First-principles data

## N17Zr16 in P-1, No. 2
r2SCAN results
mean atomic volume: 12.3 Å³/atom

## ZrIrGa2 in Cmcm
r2SCAN results
mean atomic volume: 16.6 Å³/atom

## ordered WTe0.5Se1.5 in P-6m2, No. 187
r2SCAN+rVV10 results
mean atomic volume: 21.9 Å³/atom

## Al2CuN4P in Pnma, No. 62
r2SCAN results
mean atomic volume: 10.2 Å³/atom

## Ge8Hf4Nb4Sb4Te4Tl in Cmmm, No. 65
r2SCAN+rVV10 results
mean atomic volume: 22.0 Å³/atom

## Th10Pt8Sn5 in P4/mbm
r2SCAN results
mean atomic volume: 25.6 Å³/atom

## Ag2SbY4 in I-42d, No. 122
r2SCAN+rVV10 results
mean atomic volume: 26.6 Å³/atom

## MoSiSb in P4/nmm
r2SCAN results
mean atomic volume: 17.5 Å³/atom

## S4V3 in P6_3/m, No. 176
r2SCAN results
mean atomic volume: 18.4 Å³/atom
lab value: volume 16.89 Å³/atom (100 K, diffraction)

## Co3Ga in P6_3/mmc, No. 194
r2SCAN results
mean atomic volume: 11.4 Å³/atom

## Ca15Ge9O32 in P1, No. 1
r2SCAN results
mean atomic volume: 14.5 Å³/atom

## O24RuTi11 in C222, No. 21
r2SCAN+U results
mean atomic volume: 11.5 Å³/atom

## CoGe3 in Cmmm, No. 65
r2SCAN results
mean atomic volume: 16.0 Å³/atom

## AgPd4Tl3 in P4/mmm, No. 123
r2SCAN results
mean atomic volume: 18.1 Å³/atom

## rock-salt GeSe in Fm-3m, No. 225
PBEsol results
mean atomic volume: 21.5 Å³/atom
lab value: GeSe (Pnma): volume 22.91 Å³/atom (diffraction)

## Ag3Cu4O8 in P-1, No. 2
r2SCAN results
mean atomic volume: 12.3 Å³/atom

## LiAgGa2O4 in Pc
r2SCAN results
mean atomic volume: 12.3 Å³/atom

## LaPd2 in Cmcm
r2SCAN results
mean atomic volume: 21.2 Å³/atom

## F32GeSr3Y8 in Pm, No. 6
r2SCAN0 results
mean atomic volume: 13.2 Å³/atom

## MgS3Zn2 in Cmc2_1, No. 36
r2SCAN results
mean atomic volume: 20.6 Å³/atom

## Nb3O8Tl in P2_1/m, No. 11
r2SCAN+rVV10 results
mean atomic volume: 15.8 Å³/atom

## ordered In0.5Ga0.5N in R3m, No. 160
HSE06 results
mean atomic volume: 13.4 Å³/atom

## Ge5N21Ti24 in P-3m1, No. 164
r2SCAN results
mean atomic volume: 10.7 Å³/atom

## Cs2Y10Ta2O21 in P21/m
r2SCAN+rVV10 results
mean atomic volume: 14.6 Å³/atom